{"compound": "SiGe", "space_group": "#38", "system": "+1.5% shear strain between [100] and [001]", "method": "HSE", "theoretical minimum vertical band gap [eV]": 1.081, "E_strain [meV/atom]": 1.130, "σ_shear [GPa]": 1.127}
{"compound": "ScInAl2O6", "space_group": "#164", "system": "at 4 GPa", "method": "GGA-PBEsol", "theoretical minimum vertical band gap [eV]": 3.287}
{"compound": "Rb2KTlI4", "space_group": "#10", "system": "-2.4% uniaxial strain along [100]", "method": "HSE", "theoretical minimum vertical band gap [eV]": 4.284}
{"compound": "Ca4Au2AsP", "space_group": "P2/m", "method": "HSE", "theoretical minimum vertical band gap [eV]": 0.626}
{"compound": "CdBe7S5Se3", "space_group": "P3m1", "method": "LDA", "theoretical minimum vertical band gap [eV]": 1.845}
{"compound": "BaSr3H4P4", "space_group": "#44", "method": "rev-vdW-DF2", "theoretical minimum vertical band gap [eV]": 1.279}
{"compound": "Sr3As2", "space_group": "#164", "method": "r²SCAN", "remark": "doubtful: it relaxed to a cell whose proportions differ from the given one's by over 8%", "theoretical minimum vertical band gap [eV]": 1.466}
{"compound": "HfZrSnS6", "space_group": "Cm", "system": "+2% biaxial strain in the (001) plane, other dimensions held", "method": "GW (G₀W₀@r2SCAN)", "theoretical minimum vertical band gap [eV]": 2.094}
{"compound": "ScInN2", "space_group": "#31", "method": "HSE", "theoretical minimum vertical band gap [eV]": 2.563}
{"compound": "GeSi5N8", "space_group": "#216", "method": "WC", "theoretical minimum vertical band gap [eV]": 3.506}
{"compound": "MgCdZn5Te7", "space_group": "#160", "method": "HSE", "theoretical minimum vertical band gap [eV]": 1.996}
{"compound": "hexagonal CdTe", "system": "+1.5% shear strain between [11-20] and [1-100]", "method": "HSE", "theoretical minimum vertical band gap [eV]": 1.511, "E_strain [meV/atom]": 0.346, "σ_shear [GPa]": 0.208, "lab value": "CdTe (P63mc): band gap 1.47 eV (film, UV-Vis absorption)"}